At the r2SCAN level, Al₂Ag₂La (No. 129) shows a La-site Vzz of 5.48 ×10²¹ V/m², a ηQ(La) of 0.00, a La NQCC (absolute value) of 27.3 MHz and a highest La NQR frequency of 5.84 MHz.
According to r²SCAN+rVV10, CsK2IBr4 (C2/c) has an E_hull of 109 meV per atom, an E_coh of 2.70 eV/atom, a density of 3.31 g/cm3 and a heat of formation with spin-orbit effects included of -1.449 eV/atom.
At the r2SCAN level, Al₃MnTi₄ (No. 123) shows an average volume per atom of 15.4 Å3/atom.
At the r2SCAN level, the 121Sb nuclear gamma resonance (NGR) spectrum of RuCoSb₄ (No. 10) shows an average isomer shift relative to InSb of -0.21 mm/s.
At the r²SCAN+rVV10 level, TaTl₂SCl₅ (No. 107) shows an average volume per atom of 26.2 Å3/atom.
According to HSE06, SnRbIO₆ (No. 182) has a calculated Eg^dir of 4.34 eV, a calculated SOC-corrected band gap of 4.19 eV and a calculated Eg^dir (with SOC) of 4.34 eV.
According to r²SCAN+U, RbMgPuCl6 (P-31c) has an occupied Cl 3p band center relative to the valence band maximum of -2.76 eV.
At the r²SCAN+U level, Mn₂K₃Br₂F₅ (No. 139) shows an E_hull of 20 meV per atom and a density of 3.51 g/cm3.
At the r2SCAN level, V₄Ge₂C (No. 55) shows an average volume per atom of 12.8 Å3/atom.
According to r2SCAN, U₃CrLi₃S₈ (No. 166) has a net magnetization of 0.73 μB/atom.
According to r2SCAN, BiPd₈Ba₃ (No. 160) has an interband imaginary permittivity ε″ at 0.5 eV of 42, an interband imaginary permittivity ε″ at 0.75 eV of 26, an interband imaginary permittivity ε″ at 1 eV of 23, an interband imaginary permittivity ε″ at 1.25 eV of 20, an interband imaginary permittivity ε″ at 1.5 eV of 20 and an interband imaginary permittivity ε″ at 2 eV of 17.
At the r2SCAN level, AlIrU (No. 189) shows a compression modulus of 146 GPa.
At the r2SCAN level, ZnPtF6 (P-31c) shows a me* of 1.90 mₑ.
According to r²SCAN+rVV10, RuHgCl₆ (No. 12) has an E_hull of 19 meV per atom, an E_coh of 2.71 eV/atom, a density of 4.31 g/cm3 and a heat of formation with spin-orbit effects included of -0.788 eV/atom.
At the r2SCAN level, InPdCa₂O₆ (No. 14) shows an average volume per atom of 12.2 Å3/atom.
According to r²SCAN+rVV10, SnSc₃Na₃Se₈ (No. 166) has an occupation n_3d per Sc atom of 1.6, an occupation n_5s per Sn atom of 1.2, an occupied Sn 5s band center relative to the valence band maximum of -7.45 eV, an occupation n_5p per Sn atom of 2.1, an occupation n_4p per Se atom of 4.8 and an occupied Se 4p band center relative to the valence band maximum of -2.00 eV.
According to r2SCAN, SnZnSi₄O₁₀ (No. 130) has a basal-plane hole effective mass of 3.9 mₑ and a mh* along c of 3.9 mₑ.
According to r2SCAN, AgCu₄Yb (No. 216) (remark: metallic, and in good metals electrons carry most of the heat) has a ratio of bulk to shear moduli (K/G) of 2.75, a longitudinal sound velocity vL of 4.03 km/s, a transverse sound velocity of 2.00 km/s, a mean acoustic wave velocity of 2.24 km/s, a Debye temperature TD of 272 K and a lower limit of lattice thermal conductivity of 0.74 W/m·K. In the lab, it shows a Debye temperature of 279 K (calorimetric, relaxation calorimetry).
According to r2SCAN, Mn₄CrNb (No. 216) has an enthalpy of formation of 0.13 eV/atom.
According to r2SCAN, Cu₂Pd₅La₂ (No. 123) has a bare Drude plasma energy of 3.62 eV, a smallest principal Drude plasma energy ħω_p of 3.51 eV, a lowest plasmon energy of 9.71 eV, a solar absorptance at zero transmittance of 47 %, a visible light transmission (VLT) through a 10 nm film of 25 % and a hyperbolic spectral bandwidth Δ(ħω) of 0.00 eV.
According to r2SCAN, Sn₅Ti₆ (No. 71) has a ρλ along the worst axis of 59.1 ×10⁻¹⁶ Ω m².
According to r²SCAN+rVV10, GaAc₄Cl₅ (No. 71) has a NN Ga–Ac separation of 3.02 Å and a NN Ac–Cl separation of 3.06 Å.
According to r2SCAN, NiAuSi2 (P-3m1) has a Ni-site Vzz of 0.86 ×10²¹ V/m², a ηQ(Ni) of 0.00, a Ni NQCC (absolute value) of 3.37 MHz, a highest Ni NQR frequency of 1.69 MHz, a Si-site Vzz of 2.76 ×10²¹ V/m² and a ηQ(Si) of 0.00.
At the r2SCAN level, SnP₄ (No. 14) shows a Bader partial charge averaged over Sn sites of 0.84 e and a Bader partial charge averaged over P sites of -0.21 e.